Simulation summary

Crystal & Symmetry & Case & Functional & Remark & Highest phonon wavenumber at q = 0 (without LO–TO splitting) [cm⁻¹] & experimental value \\
\hline
SrTi2HfO6 & P4/mmm & - & MACE-MPA-0 (machine-learned potential) & without LO-TO splitting & 775 & - \\
rocksalt titanium nitride & - & ε_[001] = +2%, uniaxial & GFN1-xTB (tight binding) & without LO-TO splitting & 302 & - \\
PbSi9 & C2 & - & MACE-MPA-0 (machine-learned potential) & without LO-TO splitting & 273 & - \\
ZrTa2Si6 & C222 & - & PET-OMat-S (machine-learned potential) & without LO-TO splitting & 383 & - \\
CdSc2SnO6 & P-6m2 & - & MACE-MPA-0 (machine-learned potential) & without LO-TO splitting & 606 & - \\
bismuth pentafluoride & I4/m & - & r2SCAN+D3(BJ) & without LO-TO splitting & 598 & highest zone-centre phonon = 618 cm⁻¹ (powder, 293 K, infrared spectroscopy) \\
κ-Fe3AlC & Pm-3m & - & DFT-r2SCAN & doubtful; without LO-TO splitting & 668 & - \\
MoNi & P4/mmm & - & PET-OMat-S (machine-learned potential) & without LO-TO splitting & 232 & - \\
PNbSb2O10 & Pm & - & SevenNet-l3i5 (machine-learned potential) & without LO-TO splitting & 954 & - \\
MgAl2As2 & R-3m & - & DFT-PBE & without LO-TO splitting & 410 & - \\
SrAl2ZrO6 & R32 & - & rigid-ion Morse (force field) & without LO-TO splitting & 903 & - \\
WMoS4 & - & 2D sheet, εyy = +6%, other strain components zero, y in-plane and ⊥ shortest lattice vector & PET-OMat-S (machine-learned potential) & without LO-TO splitting & 432 & - \\